{"compound": "MgZr3N", "space_group": "#47", "system": "-3.6% biaxial strain parallel to (100), zero out-of-plane strain", "method": "r2SCAN meta-GGA", "density of states within about 0.2 eV of the Fermi energy [states/eV per atom]": 0.487, "elastic strain energy [meV atom⁻¹]": 45.79, "mean biaxial stress (tension positive) [GPa]": -11.66}
{"compound": "Cr2Ir", "space_group": "#63", "system": "[100]–[010] shear strain: +2.25%", "method": "HISS", "calculated band gap Eg [eV]": 0.0}
{"compound": "chalcopyrite LiInS2", "space_group": "I-42d", "lab value": "LiInS2 (Pna21): volume 22.43 Å³/atom (diffraction)", "method": "PET-OMat-S+D3(BJ) (machine-learned potential)", "cell volume per atom [Å³ per atom]": 22}
{"compound": "Hf4Cr", "space_group": "#87", "method": "r2SCAN meta-GGA", "remark": "without LO-TO splitting", "highest Γ-point phonon frequency [cm⁻¹]": 227}
{"compound": "Ta4W", "space_group": "I4/m", "method": "PET-OMat-S (machine-learned potential)", "cell volume per atom [Å³ per atom]": 18}
{"compound": "ordered RhCd0.5Zn1.5", "space_group": "#65", "method": "r2SCAN meta-GGA", "min. optical phonon freq. at Γ (imag. as negative) [cm⁻¹]": 102.2}
{"compound": "In4S4TeSe", "space_group": "Imm2", "method": "rMS-RPBEl", "calculated minimum vertical band gap [eV]": 1.910}
{"compound": "GaO", "space_group": "#44", "system": "under uniaxial strain of +0.5% in the [010] direction", "method": "DFT (PBEsol)", "elastic strain energy [meV atom⁻¹]": 0.110, "longitudinal stress in uniaxial tension (+) or compression (−) [GPa]": 0.440}
{"compound": "Ba2SrRuSe6", "space_group": "#148", "method": "HSE06 hybrid DFT", "remark": "doubtful", "cell volume per atom [Å³ per atom]": 30}
{"compound": "ZrRuTe", "space_group": "#216", "method": "AM05", "electron effective mass m* [m₀]": 0.35}
{"compound": "CoS", "space_group": "#194", "system": "in the unit cell of TaS", "method": "HSE06 hybrid DFT", "calculated band gap Eg [eV]": 0.0}
{"compound": "Sc2InGaN4", "space_group": "Cmmm", "system": "+2.4% biaxial strain in the (100) plane", "method": "HSE06 hybrid DFT", "calculated band gap Eg [eV]": 1.1}